LaBi2O4Br in P4/mmm, uniaxial strain ∥ [100]: -1.6% by r2SCAN meta-GGA → static relative permittivity 31.1
SrLaNS in R3m by DFT (PBEsol) → static relative permittivity 25.5
BeZn5S4Te2 in Cm by DFT (PBEsol) (remark: doubtful) → static relative permittivity 10.1
rhombohedral BiAlO3, +4.5% shear, axes [1-100] and [11-20] by DFT (PBEsol) → static relative permittivity 53.9 [lab value: unstrained BiAlO3 (rhombohedral, R3c): static permittivity = 94.2 (ceramic, 298 K)]
Sr3Ti2SnO9 in P-3m1, uniaxial strain ∥ [11-20]: -3.6% by r2SCAN meta-GGA → static relative permittivity 93.8
RbKLi2Se2 in P4mm, +3% biaxial strain in the (110) plane by DFT (PBEsol) → static relative permittivity 9.4
CsAgMgTe2 in I-4m2, constrained to the CsAgCdTe2 lattice by DFT (PBEsol) → static relative permittivity 10.8
Ca2AuN in R-3m by DFT (PBEsol) (remark: doubtful) → static relative permittivity 20.9
HfS2 in P21/c by r2SCAN meta-GGA → static relative permittivity 20.0 [lab value: HfS2 (CdI2 type, P-3m1): static permittivity = 20.5 (in the basal plane, 298 K, from oscillator fit to reflectance, infrared reflectance)]
Ba3SiO5 in P-43m by DFT (PBEsol) → static relative permittivity 16.0
ZnN2F2 in C2/m by r2SCAN+D3(BJ) → static relative permittivity 3.8
MgB2C2 in Pnnm, +5.4% shear, axes [010] and [001] by DFT (PBEsol) → static relative permittivity 13.3
Na2Be2AsP in Imma by r2SCAN meta-GGA → static relative permittivity 12.4
CaLa2ZrO6 in R3, on the lattice of SrLa2ZrO6 by r2SCAN meta-GGA → static relative permittivity 23.5
rhombohedral LaGaO3 in R-3c by DFT (PBEsol) → static relative permittivity 34.3 [lab value: LaGaO3 (phase not stated): static permittivity = 26 (single crystal, at 500 GHz)]
TiF4 in Fdd2 by DFT (PBEsol) → static relative permittivity 11.5
KLu2NbO6 in R3 by r2SCAN meta-GGA → static relative permittivity 14.2
Na2SiSeO6 in R3, +0.75% (11-20) biaxial strain by r2SCAN meta-GGA → static relative permittivity 7.7
HfO2 in Pmn21 by r2SCAN+D3(BJ)-ATM → static relative permittivity 20.2 [lab value: HfO2 (phase not stated): static permittivity = 25 (bulk value)]
CdScAsSe in R3m by r2SCAN meta-GGA → static relative permittivity 11.3
MgY2O4 in Fd-3m by r2SCAN meta-GGA → static relative permittivity 12.6
Mg3CdS4 in R-3m by r2SCAN meta-GGA → static relative permittivity 17.5
Na2PbGeCl6 in R3 by DFT (PBEsol) → static relative permittivity 28.2
InAlP2 in R3m, +1% biaxial strain in the (11-20) plane by DFT (PBEsol) (remark: doubtful) → static relative permittivity 12.2
RbAcSeTe in R3m, constrained to the KAcSeTe lattice by DFT (PBEsol) → static relative permittivity 11.3
Cs2PdH6 in Fm-3m by r2SCAN meta-GGA → static relative permittivity 5.5
SrTiO3 in P21/m, uniaxial strain ∥ [001]: +3% by r2SCAN meta-GGA → static relative permittivity 9.6 [lab value: unstrained SrTiO3 (cubic, Pm-3m): static permittivity = 320 (298 K)]
LiTiRhPb in F-43m by DFT (PBEsol) → static relative permittivity 35.9
GeGa2O4 in Ama2 by r2SCAN meta-GGA → static relative permittivity 9.2
Sr2LaSbO6 in C2/m by DFT (PBEsol) → static relative permittivity 21.3 [lab value: Sr2LaSbO6 (cubic): static permittivity = 13.6 (at 1 MHz)]
BaO in F-43m by r2SCAN meta-GGA → static relative permittivity 9.2 [lab value: BaO (Fm-3m): static permittivity = 34 (dielectric measurement up to radio frequencies)]
Ca2PdPtH8 in C2/m by r2SCAN meta-GGA → static relative permittivity 15.0